Calculated properties

crystal; space group; case; theory; result; experiment
Ru5 Si3; Pbam; -1.2% uniaxial strain along [001]; LDA; "longest Si bond length in the first coordination shell 3.073 angstrom; mean lateral strain ε_lat 0.461 %"; -
α-Fe; -; -; PBE; atomic volume 11.4 Å^3/atom; volume 11.70 Å³/atom (8 K, diffraction)